formula, symmetry, system, theory, remark, result, lab value
cubic BaTiO3, "Pm-3m, #221", -, r²SCAN+D4, -, elastic constant C33 321 GPa; elastic constant C44 134 GPa; elastic constant C66 134 GPa, "C44 108 GPa (cubic, single crystal, paraelectric phase)"
orthorhombic perovskite NdScO3, -, -, PBE0, -, electronic permittivity 4.22, -
Na2SrGeS4, "R3c, #161", -, B3LYP, -, volume 24.7 Å³/atom, "volume 23.15 Å³/atom (296 K, diffraction)"
CaFe4Sb12, Im-3, -, revPBE, -, formation energy -0.12 eV/atom, -
wurtzite ZnS, "P63mc, #186", -, r²SCAN, -, formation energy -0.98 eV/atom, "ZnS (sphalerite, F-43m): formation enthalpy -1.068 eV/atom (298 K)"
Sc2Co, I4/mcm, -, revPBE+D3, -, magnetic moment 0.00 μB/atom, -
LaPt, "Cmcm, #63", -, vdW-DF2, -, lattice constant a 4.116 Å; lattice constant b 11.834 Å; lattice constant c 4.649 Å, "a = 3.974, b = 11.037, c = 4.558 Å (on the paper's own axes)"
ZrS3, "P21/m, #11", -, MS2, -, lattice constant a 5.173 Å; lattice constant b 3.636 Å; lattice constant c 9.374 Å; cell angle β 97.39 degrees, "a = 5.124, b = 3.624, c = 8.98 Å (diffraction, on the paper's own axes)"
Ba2B10O17, P-1, on the r2SCAN structure, CAM-B3LYP, -, computed least direct gap 10.89 eV, -
Th3Si2, P4/mbm, -, HSE, -, volume 25.6 Å³/atom, volume 25.50 Å³/atom (diffraction)
spinel Sn3N4, Fd-3m, -, HSE06+D3, -, computed least direct gap 2.02 eV, "band gap 1.55 eV (γ, spinel)"
Ag2Nb(S2)(P2S6), "Pnma, #62", -, GGA-PBEsol, -, lattice constant a 12.094 Å; lattice constant b 26.263 Å; lattice constant c 6.766 Å, "a = 12.219, b = 26.372, c = 6.752 Å (diffraction, on the paper's own axes)"
K2Sn2S5, "C2/c, #15", -, GGA-PBEsol, -, volume 26.2 Å³/atom, -
BaMn2As2, "I4/mmm, #139", -, GGA-PBE, -, formation energy -0.66 eV/atom, -
Bi12SiO20, "I23, #197", -, BLYP, -, elastic constant C33 77.8 GPa; elastic constant C44 8.3 GPa; elastic constant C66 8.3 GPa, "C44 25 GPa (295 K, piezoelectric resonance)"
Cd4As2Br3, "Pa-3, #205", on the r2SCAN+rVV10 structure, HSE, -, computed band gap 1.88 eV, -
tetragonal Na3PS4, -, -, revPBE+D3, -, computed least direct gap 2.16 eV, "band gap 4.05 eV (powder, UV-vis diffuse reflectance)"
antifluorite K2Se, -, -, r²SCAN0, -, computed band gap 3.88 eV, -
NiPS3, "C2/m, #12", -, HSEsol, -, spin moment of Ni 1.51 μB, "ordered moment 1.05 μB (for Ni, by neutron diffraction)"
Ta4AlC3 MAX phase, -, -, DFT-LDA, "the same as without the splitting, since it is a metal in LDA", highest phonon at Γ with LO-TO splitting 703 cm⁻¹, -
MnSO4, Cmcm, -, vdW-DF2, -, volume 12.8 Å³/atom, volume 12.09 Å³/atom (diffraction)
TmNi2B2C, I4/mmm, -, vdW-DF-cx, 4f moments left out, magnetic moment 0.00 μB/atom, -
double perovskite Ba2EuSbO6, -, -, r²SCAN+D3, -, magnetic moment 0.60 μB/atom, -
hcp Tm, P63/mmc, -, LAK, -, longitudinal speed of sound 3.28 km/s; transverse speed of sound 1.98 km/s; Debye temperature 205 K, "longitudinal speed of sound 3.009 km/s (293 K), transverse speed of sound 1.809 km/s (293 K), Debye temperature 200 K (compiled low-temperature limit)"
CuP2, "P21/c, #14", -, RPBE, -, volume 16.8 Å³/atom, volume 16.14 Å³/atom (diffraction)
Ag8GeS6, Pna21, -, r²SCAN, -, volume 20.1 Å³/atom, volume 19.99 Å³/atom (diffraction)
antifluorite Rb2O, -, -, BEEF-vdW, -, formation energy -0.95 eV/atom, formation enthalpy -1.14 eV/atom (marked doubtful in source)
Al2W3O12, Pbcn, -, r²SCAN, -, computed band gap 5.02 eV, -
diamond-cubic Ge, -, -, GGA-PBE, -, lattice constant a 5.761 Å, "a = 5.65 Å (diamond, 290 K)"
RhAs3, Im-3, -, RPBE, -, elastic constant C33 208 GPa; elastic constant C44 67.3 GPa; elastic constant C66 67.3 GPa, -
B20 FeGe, "P213, #198", -, revTPSS, -, formation energy -0.19 eV/atom, -
C15 Laves phase CeIr2, -, -, vdW-DF-cx, -, magnetic moment 0.00 μB/atom, -